| Crystal | Space group | Method | Remark | Result | experiment |
|---|---|---|---|---|---|
| CdGeO4Zn | Pmma, orthorhombic | PBE | - | crystal density 6.138 g/cm3; mean nearest-neighbour (NN) spacing 1.976 Å; unit cell dimension a 6.116 Å; length of lattice vector b 3.139 Å; length of lattice vector c 8.862 Å; average nearest-neighbor distance around Ge (CN = 6) 1.990 Å | - |
| Ge6PbSi4Sn | Pm, monoclinic | r2SCAN | - | crystal density 5.055 g/cm3; mean nearest-neighbour (NN) spacing 2.427 Å; unit cell dimension a 5.777 Å; length of lattice vector b 4.075 Å; length of lattice vector c 12.20 Å; conventional unit cell angle β 90.00 degrees | - |
| SSeTe10Zn12 | P1, triclinic | r2SCAN | - | crystal density 5.528 g/cm3; mean nearest-neighbour (NN) spacing 2.544 Å; unit cell dimension a 7.363 Å; length of lattice vector b 9.512 Å; length of lattice vector c 10.42 Å; average nearest-neighbor distance around Se (CN = 4) 2.488 Å | - |
| Fe8Hf2MoW | P3m1, trigonal | PBEsol | doubtful | crystal density 12.05 g/cm3; mean nearest-neighbour (NN) spacing 2.460 Å; unit cell dimension a 4.706 Å; length of lattice vector c 7.786 Å; average nearest-neighbor distance around W (CN = 16) 2.799 Å; average nearest-neighbor distance around Mo (CN = 16) 2.801 Å | - |
| GeO4Sn | Pmn21, orthorhombic | PBE | - | crystal density 6.335 g/cm3; mean nearest-neighbour (NN) spacing 1.963 Å; unit cell dimension a 3.093 Å; length of lattice vector b 9.339 Å; length of lattice vector c 4.634 Å; average nearest-neighbor distance around Ge (CN = 6) 1.949 Å | - |
| Cl9Cs3Pb2Sr | P-3m1, trigonal | r2SCAN | - | crystal density 3.689 g/cm3; mean nearest-neighbour (NN) spacing 3.066 Å; unit cell dimension a 8.029 Å; length of lattice vector c 9.835 Å; average nearest-neighbor distance around Pb (CN = 6) 2.842 Å; average nearest-neighbor distance around Sr (CN = 6) 2.833 Å | - |
| S5Se2Sn4Te | Cm, monoclinic | PBE | - | crystal density 4.764 g/cm3; mean nearest-neighbour (NN) spacing 2.658 Å; unit cell dimension a 13.15 Å; length of lattice vector b 7.694 Å; length of lattice vector c 7.656 Å; conventional unit cell angle β 124.0 degrees | - |
| Ge4PbSi3 | P-43m, cubic | PBE | - | crystal density 4.955 g/cm3; mean nearest-neighbour (NN) spacing 2.490 Å; unit cell dimension a 5.799 Å; average nearest-neighbor distance around Si (CN = 4) 2.467 Å; average nearest-neighbor distance around Pb (CN = 4) 2.655 Å | - |
| AlAs3GaIn2Sb | Pmm2, orthorhombic | LDA | - | crystal density 5.341 g/cm3; mean nearest-neighbour (NN) spacing 2.521 Å; unit cell dimension a 4.208 Å; length of lattice vector b 8.383 Å; length of lattice vector c 5.930 Å; average nearest-neighbor distance around Sb (CN = 4) 2.670 Å | - |
| BrCl11Cs4Pb4 | Pm, monoclinic | PBEsol | - | crystal density 4.647 g/cm3; mean nearest-neighbour (NN) spacing 2.946 Å; unit cell dimension a 9.190 Å; length of lattice vector b 4.426 Å; length of lattice vector c 16.08 Å; conventional unit cell angle β 90.13 degrees | - |
| MnBiSe2I | C2/m | PBEsol | - | crystal density 6.909 g/cm3; mean nearest-neighbour (NN) spacing 2.704 Å; unit cell dimension a 13.18 Å; length of lattice vector b 4.067 Å; length of lattice vector c 9.847 Å; conventional unit cell angle β 91.59 degrees | a = 13.428, b = 4.112, c = 10.13 Å (single crystal, single-crystal diffraction, on the paper's own axes) |
| Be3MgO4 | Cm, monoclinic | PBE | - | crystal density 2.893 g/cm3; mean nearest-neighbour (NN) spacing 1.685 Å; unit cell dimension a 10.43 Å; length of lattice vector b 2.855 Å; length of lattice vector c 5.007 Å; conventional unit cell angle β 117.4 degrees | - |
| BaO6PbTi2 | I4mm, tetragonal | PBE | - | crystal density 6.277 g/cm3; mean nearest-neighbour (NN) spacing 2.019 Å; unit cell dimension a 5.486 Å; length of lattice vector c 9.428 Å; average nearest-neighbor distance around Ba (CN = 12) 2.980 Å; average nearest-neighbor distance around Pb (CN = 12) 2.922 Å | - |
| Bi2S2Se | Pnma, orthorhombic | PBEsol | - | crystal density 7.378 g/cm3; mean nearest-neighbour (NN) spacing 2.699 Å; unit cell dimension a 11.43 Å; length of lattice vector b 4.008 Å; length of lattice vector c 11.03 Å; average nearest-neighbor distance around Se (CN = 3) 2.852 Å | a = 11.504, b = 4.025, c = 11.296 Å (polycrystal, on the paper's own axes) |
| Bi2Ge4Nb3Sb2Ta | I4mm, tetragonal | PBEsol | - | crystal density 10.15 g/cm3; mean nearest-neighbour (NN) spacing 2.755 Å; unit cell dimension a 5.288 Å; length of lattice vector c 16.52 Å; average nearest-neighbor distance around Nb (CN = 9) 2.846 Å; average nearest-neighbor distance around Ta (CN = 9) 2.839 Å | - |
| Sc3B5N8 | Cm | r2SCAN | - | crystal density 3.296 g/cm3; mean nearest-neighbour (NN) spacing 1.582 Å; unit cell dimension a 10.06 Å; length of lattice vector b 5.352 Å; length of lattice vector c 5.674 Å; conventional unit cell angle β 97.15 degrees | - |
| HfSe8Sn2Zr | C2/m, monoclinic | PBE | - | crystal density 5.710 g/cm3; mean nearest-neighbour (NN) spacing 2.710 Å; unit cell dimension a 13.48 Å; length of lattice vector b 7.809 Å; length of lattice vector c 7.585 Å; conventional unit cell angle β 123.9 degrees | - |
| Co3Mn3O5S | P31m, trigonal | PBEsol | not the ground state | crystal density 6.039 g/cm3; mean nearest-neighbour (NN) spacing 1.987 Å; unit cell dimension a 5.360 Å; length of lattice vector c 5.015 Å; average nearest-neighbor distance around S (CN = 6) 2.283 Å; average nearest-neighbor distance around O (CN = 6) 2.184 Å | - |
| Pd2Pt2Al3Ge | P1 | PBEsol | - | crystal density 10.82 g/cm3; mean nearest-neighbour (NN) spacing 2.581 Å; unit cell dimension a 4.874 Å; length of lattice vector b 4.876 Å; length of lattice vector c 4.888 Å; average nearest-neighbor distance around Pd (CN = 7) 2.613 Å | - |
| Al4AsP2Sb | Pm, monoclinic | r2SCAN | - | crystal density 3.284 g/cm3; mean nearest-neighbour (NN) spacing 2.420 Å; unit cell dimension a 6.979 Å; length of lattice vector b 4.029 Å; length of lattice vector c 6.989 Å; conventional unit cell angle β 109.4 degrees | - |
| LaO3Ti | I4/mcm, tetragonal | PBE | - | crystal density 6.292 g/cm3; mean nearest-neighbour (NN) spacing 2.113 Å; unit cell dimension a 5.553 Å; length of lattice vector c 8.036 Å; average nearest-neighbor distance around Ti (CN = 6) 2.007 Å | - |
| Mn3NbP6Ti2 | P-31m, trigonal | PBE | - | crystal density 5.155 g/cm3; mean nearest-neighbour (NN) spacing 2.397 Å; unit cell dimension a 5.856 Å; length of lattice vector c 5.849 Å; average nearest-neighbor distance around Ti (CN = 6) 2.514 Å; average nearest-neighbor distance around Nb (CN = 6) 2.537 Å | - |
| AgBiCs2I6 | Fm-3m, cubic | PBEsol | - | crystal density 5.245 g/cm3; mean nearest-neighbour (NN) spacing 3.194 Å; unit cell dimension a 11.94 Å; average nearest-neighbor distance around I (CN = 2) 2.985 Å | - |
| Ge2S2Sb2Se2Te | Cm, monoclinic | PBE | - | crystal density 4.898 g/cm3; mean nearest-neighbour (NN) spacing 2.586 Å; unit cell dimension a 12.96 Å; length of lattice vector b 5.704 Å; length of lattice vector c 9.323 Å; conventional unit cell angle β 133.4 degrees | - |
| Mg4Cd3O7 | C2/m | r2SCAN | - | crystal density 5.852 g/cm3; mean nearest-neighbour (NN) spacing 2.114 Å; unit cell dimension a 9.970 Å; length of lattice vector b 4.476 Å; length of lattice vector c 7.022 Å; conventional unit cell angle β 98.28 degrees | - |
| Ge2N4Si | Imma, orthorhombic | PBEsol | - | crystal density 5.759 g/cm3; mean nearest-neighbour (NN) spacing 1.902 Å; unit cell dimension a 5.705 Å; length of lattice vector b 5.731 Å; length of lattice vector c 8.092 Å; average nearest-neighbor distance around Si (CN = 4) 1.908 Å | - |
| AlAsInP | Pmn21, orthorhombic | PBEsol | - | crystal density 4.294 g/cm3; mean nearest-neighbour (NN) spacing 2.452 Å; unit cell dimension a 4.064 Å; length of lattice vector b 7.090 Å; length of lattice vector c 6.650 Å; average nearest-neighbor distance around Al (CN = 4) 2.423 Å | - |
| Cu7Ni5Al4 | P-43m | PBE | - | crystal density 7.324 g/cm3; mean nearest-neighbour (NN) spacing 2.482 Å; unit cell dimension a 5.768 Å; average nearest-neighbor distance around Cu (CN = 8) 2.500 Å; average nearest-neighbor distance around Ni (CN = 8) 2.494 Å | - |
| Bi4Se3SCl4 | Pm | PBE+D3(BJ) | - | crystal density 6.367 g/cm3; mean nearest-neighbour (NN) spacing 2.806 Å; unit cell dimension a 7.223 Å; length of lattice vector b 3.999 Å; length of lattice vector c 11.26 Å; conventional unit cell angle β 90.31 degrees | - |
| Al3Ga4InO12 | R3, rhombohedral | PBE | - | crystal density 5.594 g/cm3; mean nearest-neighbour (NN) spacing 1.922 Å; unit cell dimension a 5.030 Å; length of lattice vector c 27.10 Å; average nearest-neighbor distance around Al (CN = 6) 1.955 Å; average nearest-neighbor distance around In (CN = 6) 2.159 Å | - |
| FeO3Sc | R32, rhombohedral | PBE | not the ground state | crystal density 4.381 g/cm3; mean nearest-neighbour (NN) spacing 2.030 Å; unit cell dimension a 5.245 Å; length of lattice vector c 14.20 Å; average nearest-neighbor distance around Sc (CN = 6) 2.133 Å | - |
| Ga3InP2Sb2 | Cm, monoclinic | PBEsol | - | crystal density 5.147 g/cm3; mean nearest-neighbour (NN) spacing 2.456 Å; unit cell dimension a 13.76 Å; length of lattice vector b 4.164 Å; length of lattice vector c 7.193 Å; conventional unit cell angle β 99.84 degrees | - |